Computed values

compound & symmetry & system & observed & method & remark & result \\
\hline
beta-cristobalite silicon(IV) oxide & I4̄2d, No. 122 & at 5 GPa & SiO2 (P42/mnm) at ambient pressure: optical gap 8.75 eV (single crystal, 290 K, optical absorption threshold) & GGA-PBEsol & - & calculated direct gap Eg,dir 6.211 eV \\
ordered SnSe₀.₅Te₀.₅ & - & 2D sheet, +1% equibiaxial in-plane strain & - & GGA-PBE & doubtful: the k-points may have missed a band edge, or a crossing of bands & mh* (harmonic average over directions) 0.094 m_0 \\